DFT results

* rhombohedral Al₄C₃: r2SCAN (remark: without LO-TO splitting) ω_max(Γ) 883 cm⁻¹ [expt.: highest zone-centre phonon = 864.4 cm⁻¹ (powder, Raman)]
* Mg2AgSb (Fm-3m): LDA (remark: without LO-TO splitting) ω_max(Γ) 207 cm⁻¹
* In₃TlH₄O₄ (P1, #1): rVV10 (remark: without LO-TO splitting) ω_max(Γ) 4209 cm⁻¹
* Al7As4Sb3 (R3m), on the lattice of Al7P4Sb3: PBEsol (remark: without LO-TO splitting) ω_max(Γ) 398 cm⁻¹
* Ag₂CuCoPb₄N₂ (I4/mmm, #139): HISS (remark: without LO-TO splitting) ω_max(Γ) 1006 cm⁻¹
* ReWTa₄ (P4/mmm, #123): PET-OMat-S (machine-learned potential) (remark: without LO-TO splitting) ω_max(Γ) 192 cm⁻¹
* AlTi₇N₂ (Fm-3m, #225): SevenNet-0 (machine-learned potential) (remark: without LO-TO splitting) ω_max(Γ) 448 cm⁻¹
* Al₃CuLa₂CaGe₂ (Amm2, #38): PET-OMat-S (machine-learned potential) (remark: without LO-TO splitting) ω_max(Γ) 261 cm⁻¹
* WSi₂C₃ (Imm2, #44): PBEsol (remark: without LO-TO splitting) ω_max(Γ) 759 cm⁻¹
* TiRh3 (Pm-3m), +3% uniaxial strain along [111], other dimensions held: HSE06 (remark: without LO-TO splitting) ω_max(Γ) 237 cm⁻¹
* Li7O2Cl3 (I4/mmm), at 3 GPa: PBEsol (remark: without LO-TO splitting) ω_max(Γ) 646 cm⁻¹
* PdTiBa₂O₆ (Fm-3m, #225): PBEsol (remark: without LO-TO splitting) ω_max(Γ) 720 cm⁻¹
* BiTeF (P6₃mc, #186): PBEsol (remark: without LO-TO splitting) ω_max(Γ) 212 cm⁻¹
* WVCN (Amm2, #38): SevenNet-0 (machine-learned potential) (remark: without LO-TO splitting) ω_max(Γ) 647 cm⁻¹
* Sc2Zr2FeRuCo2 (I4mm), +2.4% biaxial strain in the (001) plane: r2SCAN (remark: without LO-TO splitting) ω_max(Γ) 309 cm⁻¹
* Cu₂AgNi (P4mm, #99): EAM (force field) (remark: without LO-TO splitting) ω_max(Γ) 246 cm⁻¹